formula	symmetry	case	method	remark	calculated band-gap energy [eV]	measured
PbCrO4	P21/c	(001) surface, 3.5 Å film	PBEsol	doubtful	2.5	bulk PbCrO4 (monazite, monoclinic P21/n, P21/c): band gap 2.3 eV (optical absorption)
LiBiI4	Imma, no. 74	-	HSE06	-	2.4	-
C14 Laves phase BaMg2(10-10) surface	-	5.7 Å thick layer	PBEsol	-	0.0	-
orthorhombic lanthanum scandium oxide	Pnma, no. 62	-	HSE06+D3(BJ)-ATM	-	5.9	band gap 6.0 eV (onset of optical conductivity)
scheelite-type BaWO4	I41/a	(001) surface, 12.9 Å film	HSE06@PBE	-	6.3	-
ordered Mg0.5Zn0.5S0.5Se0.5	P3m1, no. 156	-	HSE06@PBE	-	2.6	-
rock salt lead monoselenide	Fm-3m, no. 225	-	mBJ	-	0.8	band gap 0.27 eV (approximate)
Ga3P2As(0 1 0) surface	Imm2, no. 44	17.8 Å thick layer	SCAN	-	1.2	-
rutile hafnium(IV) oxide(0 0 1) surface	-	9.7 Å thick layer	HSE06@PBE	-	5.5	bulk HfO2 (phase not stated): band gap 5.65 eV (indirect)
In2NP	P3m1, no. 156	-	PBE+D3	-	0.0	-
MgSnSTe(11-20) surface	R3m, no. 160	18.3 Å thick layer	HSE06@PBE	-	0.8	-
B1 aluminium nitride(1 1 0) surface	-	5.7 Å thick layer	PBE0@PBE	-	2.8	AlN (phase not stated): band gap 6.0 eV (gate dielectric)
zinc blende ZnS	F-43m, no. 216	-	PBE	-	2.0	band gap 3.68 eV (zincblende, 300 K)
Ba3As2O8	R-3m, no. 166	-	r²SCAN	-	5.0	-
cubic perovskite potassium trifluoromanganate	Pm-3m, no. 221	-	PBEsol+U	-	2.5	-
ThSiO4	I41/amd	-	HSE06	-	7.0	-
gallium monoselenide(10-10) surface	P63/mmc, no. 194	9.9 Å thick layer	PBE	-	0.0	bulk GaSe (hexagonal): band gap 2.03 eV (298 K)
TiSi3C4(11-20) surface	P3m1, no. 156	7.8 Å thick layer	HSE06	-	1.6	-
ordered Ga0.25Al0.75N	Cm, no. 8	-	r2SCAN0	-	6.0	Ga0.25Al0.75N (alloy, wurtzite, P63mc): band gap 5.25 eV (film, 300 K, deep-UV photoluminescence)
ZrPtSi2(1 0 0) surface	Pmn21, no. 31	8.1 Å thick layer	optB86b-vdW	-	0.0	-
ordered Ge0.75Si0.25	P-4m2, no. 115	-	HSE03	-	0.8	-
rock salt lead monosulfide	-	-	HSE06	-	1.0	band gap 0.46 eV (powder, diffuse reflectance)
GST225(0 1 0) surface	Cm, no. 8	12.0 Å thick layer	LDA	-	0.5	bulk Ge2Sb2Te5 (phase not stated): optical gap 0.5 eV (polycrystal, optical absorption)
K5Ba2Sb3	I4/mmm	(100) surface, 11.6 Å film	LDA	-	0.4	-
InTe	P63/mmc	sheet, 2 layers	PBE+D3(BJ)	-	1.0	InTe (P63/mmc): band gap 2.1 eV (film, 1 layer, scanning tunnelling spectroscopy)
YSc2N3(0 0 1) surface	Cmcm, no. 63	7.0 Å thick layer	B3LYP	-	1.8	-
In2GaAs3	Cm, no. 8	-	HSE06	-	0.6	-
CsRbPtCl6(1 1 0) surface	F-43m, no. 216	3.7 Å thick layer	HSE06@PBE	-	3.7	-
ordered Zn0.5Hg0.5S0.5Te0.5	P3m1, no. 156	-	LAK	-	0.3	-
Li2HfO3	C2/c	-	PBEsol	-	4.4	-
MnFe2Co2	Immm	(001) surface, 12.3 Å film	PBEsol	doubtful	0.0	-
indium monophosphide	-	film with its surfaces parallel to the (110) planes, with a thickness of about 8 Å	HSE06	-	0.0	-